Calculated properties

InAl4GaN6 (P3m1), (10-10)-plane biaxial strain: +2% by PET-OMAD-S (machine-learned potential) → atomic volume 11.7 Å3/atom
Ba3ZrSn2O9 (P4/mmm), +1% strain along the [001] axis, no transverse cell relaxation by rev-vdW-DF2 → calculated band-gap energy 1.26 eV
HfGe2Si3N8 (Cm), +2.4% strain along the [001] axis, no transverse cell relaxation by PET-OMat-S (machine-learned potential) → strain energy 7.173 meV per atom, uniaxial stress (+ tensile, − compressive) 9.161 GPa
LaTiNO2 (Pmma), constrained to the LaZrNO2 lattice by r²SCAN → electron band mass 0.51 m_e
ordered Hf0.5Ti0.5CuGe (I4mm), (110)-plane biaxial strain: +3.6% by GGA-PBEsol → N(E) within ~0.2 eV of EF 0.340 states/eV per atom, mean in-plane stress (negative in compression) 10.87 GPa
TiCoCu2 (P4mm) by GGA-PBEsol → atomic volume 12.1 Å3/atom
TiSn3S6Se2 (Cm), (001)-plane biaxial strain: -2.4% by GGA-PBEsol → atomic volume 22.3 Å3/atom
CoNiCu (C2), (010)-plane biaxial strain: -1.5% by MACE-MPA-0 (machine-learned potential) → atomic volume 11.1 Å3/atom
zinc blende GaAs (F-43m), (001)-plane biaxial strain: +1.5% by r²SCAN (remark: without LO-TO splitting) → maximum zone-center phonon frequency (no LO-TO splitting) 260 1/cm [experimental value: unstrained GaAs (F-43m): highest zone-centre phonon 268.2 cm⁻¹ (far-infrared ellipsometry)]
cubic PbZrO3 (Pm-3m), constrained to the BaZrO3 lattice by GGA-PBE (remark: without LO-TO splitting) → maximum zone-center phonon frequency (no LO-TO splitting) 476 1/cm
PbHfO2S (P4/mmm) by GGA-PBEsol → calculated band-gap energy 1.33 eV
alpha-WO3 (P4/nmm) by GGA-PBE → atomic volume 14.3 Å3/atom [experimental value: volume 13.83 Å³/atom (diffraction)]